Simulation summary

r2SCAN+rVV10 run on orthorhombic SbTeBr (space group Pnma) finished: volume = 33 Å³/atom
r2SCAN run on rhombohedral NaSrBr3 (space group R-3) finished: volume = 34 Å³/atom
r2SCAN run on tetragonal Sc3MgIn4 (space group I4/mmm) finished: volume = 22 Å³/atom
r2SCAN+rVV10 run on hexagonal ScNbN2 (space group P63/mmc) finished: volume = 11 Å³/atom
r2SCAN run on KFe2S3 (space group Cmcm) finished: volume = 23 Å³/atom [experimental value: volume 22.51 Å³/atom (diffraction)]
r2SCAN+rVV10 run on orthorhombic BaCdS2 (space group Pnma) finished: volume = 26 Å³/atom [experimental value: volume 26.38 Å³/atom (diffraction)]
r2SCAN run on orthorhombic SrCuSn2 (space group Cmcm) finished: volume = 25 Å³/atom [experimental value: volume 25.24 Å³/atom (diffraction)]
r2SCAN run on NbNiAs2 (space group Pnma) finished: volume = 15 Å³/atom [experimental value: volume 15.42 Å³/atom (diffraction)]
r2SCAN run on monoclinic Ca2AgZn3 (space group Cm) finished: volume = 21 Å³/atom
r2SCAN run on KSnO2 (space group P-1) finished: volume = 18 Å³/atom
r2SCAN run on rhombohedral TaCo3 (space group R-3m) finished: volume = 12 Å³/atom [experimental value: volume 12.21 Å³/atom (diffraction)]
r2SCAN+rVV10 run on orthorhombic antimony selenoiodide (space group Pnma) finished: volume = 32 Å³/atom [experimental value: volume 31.15 Å³/atom (diffraction)]
r2SCAN+rVV10 run on tetragonal tribarium silicate (space group I4/mcm) finished: volume = 16 Å³/atom [experimental value: volume 16.62 Å³/atom (diffraction)]
r2SCAN run on tetragonal TaMnIr2 (space group P4/mmm) finished: volume = 15 Å³/atom
HSE06 run on chalcopyrite cadmium germanium arsenide finished: volume = 25 Å³/atom
r2SCAN+rVV10 run on orthorhombic La3SnSi (space group Cmcm) finished: volume = 29 Å³/atom